Computed values

- HfOSe in P2_13: r2SCAN cell volume per atom 16 Å3/atom
- Ni2Mn3O8 in C2/m: r2SCANh cell volume per atom 10 Å3/atom
- Sr2Ag5Cd5 in Cmmm: r2SCAN cell volume per atom 23 Å3/atom
- Rh7Sn in P4/mmm: r2SCAN cell volume per atom 14 Å3/atom
- Ti5InSb2 in I4/mcm: r2SCAN cell volume per atom 19 Å3/atom
- SrRuSi2 in Cmcm: r2SCAN cell volume per atom 20 Å3/atom
- HoFeO3 in Pnma: r2SCAN cell volume per atom 11 Å3/atom [experiment: volume 11.22 Å³/atom (diffraction)]
- C40 CrSi2 in P6_222: PBEsol cell volume per atom 12 Å3/atom [experiment: volume 12.02 Å³/atom (diffraction)]
- ScInS3 in I4_1/amd: HSEsol cell volume per atom 23 Å3/atom
- ordered Mg0.125Zn0.875O in P3m1: r2SCAN+rVV10 cell volume per atom 12 Å3/atom
- Mn2Co3Si in P-3m1: r2SCAN cell volume per atom 11 Å3/atom
- ScAsTe in Pnma: HSE06 cell volume per atom 22 Å3/atom
- FeZrSbO6 in P312: r2SCAN+U cell volume per atom 12 Å3/atom
- rhombohedral Ni3S2: r2SCAN cell volume per atom 13 Å3/atom [experiment: volume 13.60 Å³/atom (diffraction)]
- Zn2GaO2N in Cmc21: r2SCAN cell volume per atom 12 Å3/atom
- MnFeCo2 in Fm-3m: r2SCAN cell volume per atom 12 Å3/atom
- In2F3 in P2_1/c: r2SCAN cell volume per atom 19 Å3/atom
- Mn3Fe in Pmmm: r2SCAN cell volume per atom 13 Å3/atom
- YPt2Sn in P6_3/mmc: PBEsol cell volume per atom 20 Å3/atom
- wurtz-stannite Ag2HgGeS4: r2SCAN+rVV10 cell volume per atom 23 Å3/atom
- PrSbTe in P4/nmm: PBEsol cell volume per atom 29 Å3/atom
- TaBe in Cmcm: r2SCAN cell volume per atom 13 Å3/atom
- Hf3Te in I-4: r2SCAN cell volume per atom 22 Å3/atom
- Cu11Nb6O26 in P-1: r2SCAN+U cell volume per atom 12 Å3/atom
- ZrMn6Ga2Sn4 in P6/mmm: r2SCAN cell volume per atom 18 Å3/atom
- Ho2CF2 in P-3m1: HSE06+D3 cell volume per atom 14 Å3/atom
- Ni3Cu4Zn in C2/m: r2SCAN cell volume per atom 11 Å3/atom
- CaHg4 in I4/m: r2SCAN+rVV10 cell volume per atom 24 Å3/atom
- Mg3Al2N4 in C2/c: r2SCAN cell volume per atom 11 Å3/atom
- Ni3TeSe in P2_1/m: r2SCAN+rVV10 cell volume per atom 16 Å3/atom
- Sr2RhHfO6 in P2_1/c: r2SCAN cell volume per atom 13 Å3/atom
- YFeCo3B in P6/mmm: r2SCAN cell volume per atom 13 Å3/atom